Benchmark for C8H5FeNO2S (P-1)

Volume: calculated: r2SCAN+rVV10 11.93 Å³/atom | experiment: 12.48 Å³/atom (100 K, diffraction)